How well do first-principles methods describe C5H10N2S2 (C2/c)?

Volume. Calculations give 9.111 Å³/atom with HSE06+D3, 8.91 Å³/atom with r2SCAN+D4, 8.834 Å³/atom with r2SCAN+D3(BJ) and 8.915 Å³/atom with rVV10. In the lab it is 9.10 Å³/atom (120 K, diffraction).